DFT results

crystal, symmetry, system, lab value, theory, remark, result
orthorhombic VWN₂, Pmm2, "(001) biaxial strain, ε = +1.6%", -, SevenNet-l3i5 (machine-learned potential), -, strain energy 9.085 meV atom⁻¹; average in-plane stress (tensile positive) 9.165 GPa
rhombohedral C₃Si₂, R3m, -, -, DFT (PBEsol), -, average volume per atom 9.7 Å³/atom
trigonal PbCdI₄, P3m1, "(0001) biaxial strain, ε = +1.2%", -, DFT-LDA, -, theoretical band gap Eg 1.79 eV
geikielite (magnesium titanate), R3̄, -, "bulk modulus 161 GPa (single crystal, high-pressure single-crystal X-ray diffraction)", PET-OMat-S (machine-learned potential), -, incompressibility 159 GPa
ScInGaAlO6, R3, +3% biaxial strain in the (0001) plane, -, GLLB-SC, -, theoretical min. direct gap 5.015 eV
orthorhombic TiVO₄, Pmn2₁, "(001) biaxial strain, ε∥ = +1.5%, ε⊥ = 0", -, PBE+U, -, magnetic moment per atom 0.17 Bohr magnetons per atom
hexagonal K₅NaS₃, P6̄2m, -, -, r2SCAN meta-GGA, -, effective mass of electrons 0.35 m_0
orthorhombic HfWO₄, Cmmm, -, -, DFT (PBE), -, average volume per atom 12.2 Å³/atom
orthorhombic Ti₂NbGe₆, C222, "(010) biaxial strain, ε = -1%", -, DFT (PBE), -, average volume per atom 16.0 Å³/atom
tetragonal InGa₂As₃, I4̄m2, "(001) biaxial strain, ε∥ = +1.6%, ε⊥ = 0", -, DFT (PBEsol), without LO-TO splitting, highest phonon wavenumber at q = 0 (without LO–TO splitting) 241 cm^-1
Cr2O3, R-3c, "+1% biaxial strain in the (0001) plane, other dimensions held", "unstrained Cr2O3 (corundum, R-3c): ordered moment 2.8 μB (for Cr, neutron diffraction)", DFT (PBEsol), -, largest atomic spin magnetic moment 2.469 Bohr magnetons; strain energy 2.227 meV atom⁻¹; average in-plane stress (tensile positive) 4.371 GPa
Ti2PtAl5, P2, -, -, DFT (PBEsol), -, average Pt-site bond length (12 nearest neighbors) 2.787 angstrom
TaWCo6, P-6m2, -, -, DFT-LDA, -, DOS near EF (about ±0.2 eV) 0.950 states/eV per atom
rhombohedral Hf₂ZrNbO₈, R3m, -, -, MACE-MPA-0 (machine-learned potential), -, ΔEf -3.31 eV/atom
rhombohedral PbSiCTe, R3m, -, -, DFT-LDA, -, average volume per atom 25.9 Å³/atom
monoclinic Ti₂RuCu, P2₁/m, -, -, PET-OMat-S (machine-learned potential), -, average volume per atom 14.9 Å³/atom
Pb2SSe, P4/mmm, -, -, SCAN, doubtful: it includes the strain energy of another functional's geometry, ΔEf -0.58 eV/atom
L12 NbRu₃, -, "(001) biaxial strain, ε = -2.4%", -, CHGNet 0.3.0 (machine-learned potential), -, strain energy 2.733 meV atom⁻¹; average in-plane stress (tensile positive) -1.646 GPa
monoclinic SnPtS₄, P2/m, "(100) biaxial strain, ε = -2%", -, HSE06@PBE, -, theoretical band gap Eg 1.54 eV
trigonal NbMoSe₂Te₂, P3m1, -, -, PBE+D3(BJ), -, average volume per atom 22.5 Å³/atom
beta-germanium nitride, -, uniaxial strain ∥ [0001]: -0.8%, -, r2SCAN meta-GGA, -, average volume per atom 12.3 Å³/atom
cubic TaWCo₄, F4̄3m, -, -, DFT (PBEsol), -, ρ_calc 13.97 g/cc; average distance from each atom to its closest neighbor 2.459 angstrom; length of lattice vector a 6.585 angstrom; average Ta-site bond length (16 nearest neighbors) 2.761 angstrom
trigonal ZrTaAlC, P3̄m1, -, -, DFT (PBEsol), -, ΔEf -0.62 eV/atom
rhombohedral Hf₃ZrCN₃, R3m, -, -, DFT (PBE), -, ΔEf -1.59 eV/atom